Computed values

Cr2WO6 (P-31m) / r²SCAN / mean atomic volume: 10 Å³ per atom; vs lab value: Cr2WO6 (P42/mnm): volume = 10.35 Å³/atom (diffraction)
Co3Al4 (R-3m, #166) / r²SCAN / mean atomic volume: 13 Å³ per atom